Computed values

According to PBEsol, Cu4ZrS4 in I-42m has a lowest optical-branch frequency at the BZ center (negative for an imaginary mode) of 66.34 cm^-1.
According to vdW-DF3-opt1, a (010) slab of Ga5 Ni1 Pd1 Sr1 in Imm2 (slab thickness = 17.8 Å) has a density of states within about 0.2 eV of the Fermi energy of 0.406 states/eV per atom.
According to WC, ordered Cd₀.₇₅Hg₀.₂₅S in Amm2 has a theoretical E_gap of 0.69 eV.
In the lab, bulk Cs2SnCl6 (Fm-3m) shows an optical gap of 4.66 eV (diffuse reflectance). According to HISS, a (101̄0) slab of cesium hexachlorostannate in P3̄m1 (slab thickness = 6.2 Å) has a theoretical E_gap of 5.01 eV.
At the SOGGA level, a two-dimensional crystal of Ga3 In3 S1 Te5 in Cm (layer count 1) (remark: doubtful) shows a VBM depth below vacuum of 5.11 eV.
According to HSEsol, the (100) surface of V8Ir in I4/mmm (17.8 Å film) has an electron work function of 3.91 eV.
According to PBEsol, Ir1 Si3 Sr1 in Fmm2 has a V/N of 18.0 Å^3/atom.
According to HSE06, C substituting for N (site 2 of 8) in Hf3Zr4TiN8 in P3m1 (4.17% C) has a density of states within about 0.4 eV of the Fermi energy of 0.206 states/eV per atom.
According to r²SCAN+D3(BJ)-ATM, a two-dimensional crystal of ordered In₀.₈₇₅Ga₀.₁₂₅Se in Cm (2-layer slab) (remark: doubtful) has a VBM depth below vacuum of 5.82 eV.
At the r²SCAN level, a (101̄0) slab of Ca1 Ga1 Ni2 in P6₃/mmc (slab thickness = 10.6 Å) (remark: doubtful) shows a density of states within about 0.2 eV of the Fermi energy of 0.790 states/eV per atom.
According to HSE06, Hg2ZnSTe2 in I-4m2 has a theoretical widest DOS gap near the Fermi level E_F of 0.539 eV and a theoretical highest occupied to lowest unoccupied eigenvalue gap of 0.539 eV.
According to HSE06, neutral V_Ca (next to 2 Ca and 6 In) in Ca4 In3 in R3̄ (indium-rich, 28 atoms/cell) (remark: doubtful: it includes the strain energy of another functional's geometry) has a defect formation enthalpy ΔH_f of -0.31 eV.
According to PET-MAD-S 1.6 (machine-learned potential), MoW3Te8 in Pm (remark: doubtful: it includes the strain energy of another functional's geometry) has an excess enthalpy over a mechanical mixture of P21/m MoTe₂ and P21/m WTe₂ of 1.666 meV atom⁻¹.
At the PBEsol level, a (112̄0) slab of Bi1 Cu1 Sr1 in P6₃/mmc (slab thickness = 4.6 Å) shows an EA of 2.96 eV.
According to PBEsol, a neutral Mn vacancy in Rb3MnH5 in I4/mcm (36-atom cell, from the pure elements) (remark: not the ground state; doubtful: the cell, or its vacuum, may be too small for this result) has a defect formation enthalpy ΔH_f of -0.42 eV.
According to r²SCAN, Mo2 Ta2 W3 in C2/m has a density of states within about 0.4 eV of the Fermi energy of 0.463 states/eV per atom.